First-principles data

1. trigonal ZrSn$_{4}$S$_{8}$Se$_{2}$ in P3m1, +1.5% (0001) biaxial strain, out-of-plane dimension fixed: r²SCAN+rVV10 calculated band gap 1.02 eV
2. trigonal RbAu$_{3}$Se$_{2}$ in P$\bar{3}$m1: PET-OMat-S (machine-learned potential) volume 32.2 Å³ per atom [experimental value: volume 28.17 Å³/atom (diffraction)]
3. trigonal MgZn$_{2}$S$_{2}$Se in P3m1, biaxially strained by -1.5% in the (0001) plane: LAK energy relative to the unstrained cell 4.518 meV/atom, mean in-plane stress, positive in tension -2.046 GPa
4. orthorhombic Hf$_{2}$ZrGeO$_{8}$ in Amm2: DFT (PBE) calculated band gap 2.56 eV
5. KNbO3 in Amm2: HSE06@PBE calculated band gap 3.81 eV
6. rhombohedral K$_{2}$ReCl$_{3}$Br$_{3}$ in R3m, sheared by +3% between the [0001] and [1$\bar{1}$00] axes: DFT (PBE) net moment 0.33 μB per atom
7. Ba3AlAs3 in Cmce: DFT (PBE) longest distance from As to its first shell of neighbours 2.546 Å
8. ZnSnAs2 in I-42d, on the lattice of ZnGeAs2: PET-OMat-S (machine-learned potential) bulk modulus 87 GPa
9. monoclinic ordered Ti$_{0.5}$Hf$_{0.5}$GeSi in C2: SevenNet-l3i5 (machine-learned potential) bulk modulus 109 GPa
10. LaTiAl2O6 in I-42m, at 1.5 GPa: r2SCAN meta-GGA mean electron mass 1.34 electron masses
11. orthorhombic Ga$_{2}$B$_{2}$N$_{3}$As in Pmm2: DFT (PBE) density 4.622 g/cm³, mean distance to the nearest neighbour 1.773 Å, lattice constant a 2.704 Å, lattice constant b 2.944 Å, lattice constant c 12.55 Å, mean distance from the Ga site to its first shell of neighbours 1.942 Å
12. rhombohedral CoRu$_{3}$ in R$\bar{3}$m: DFT (PBE) (remark: doubtful) density 11.50 g/cm³, mean distance to the nearest neighbour 2.601 Å, lattice constant a 2.658 Å, lattice constant c 25.65 Å, mean distance from the Ru site to its 12 nearest neighbours 2.653 Å
13. tetragonal perovskite PbTiO$_{3}$, pressure: 4 GPa: DFT (PBEsol) hole mass (harmonic mean over directions) 0.434 m_e
14. hexagonal MgAgB$_{2}$ in P$\bar{6}$m2, pressure: 6 GPa: DFT (PBE) volume 12.2 Å³ per atom
15. trigonal Al$_{2}$Mo in P$\bar{3}$m1: PET-OMAD-S (machine-learned potential) (remark: without LO-TO splitting) top optical phonon 433 cm⁻¹
16. hexagonal FeGe in P6/mmm: r2SCAN meta-GGA density of states within about 0.2 eV of the Fermi level 0.519 states/eV per atom, spin polarisation near the Fermi level -1.00 %, largest spin moment on one atom 2.408 μB [experimental value: ordered moment 1.7 μB (hexagonal, for Fe, neutron diffraction)]
17. orthorhombic HfGeTe$_{4}$ in Cmc2$_{1}$: DFT (PBE) energy of formation -0.46 eV per atom
18. In2Ga2NAs3 in Pm: MACE-MPA-0+D3(BJ) (machine-learned potential) (remark: without LO-TO splitting) top optical phonon 471 cm⁻¹
19. trigonal ordered Ga$_{0.5}$Al$_{0.5}$As$_{0.5}$Sb$_{0.5}$ in P3m1, keeping the GaAlPSb lattice: DFT (PBE) shear modulus (Hill average) 34.06 GPa, Young's modulus (Hill average) 88.16 GPa, elastic constant C11 123.2 GPa, elastic constant C12 51.61 GPa, elastic constant C13 37.80 GPa
20. trigonal TaSiC$_{2}$ in P3m1: DFT (PBEsol) volume 12.2 Å³ per atom
21. trigonal Li$_{13}$Ge$_{5}$ in P$\bar{3}$m1: PET-OMAD-S (machine-learned potential) lowest optical phonon at the zone centre (negative if imaginary) 48.95 cm⁻¹
22. monoclinic NaVMo$_{2}$O$_{8}$ in C2/c: PBE+U net moment 0.00 μB per atom
23. monoclinic ordered W$_{0.25}$Mo$_{0.75}$O$_{3}$ in Pm: PBE0 calculated smallest direct gap 4.325 eV
24. hexagonal ordered Ge$_{1.5}$Si$_{1.5}$N$_{4}$ in P$\bar{6}$, ε_[0001] = -1%, uniaxial: DFT (PBEsol) volume 11.3 Å³ per atom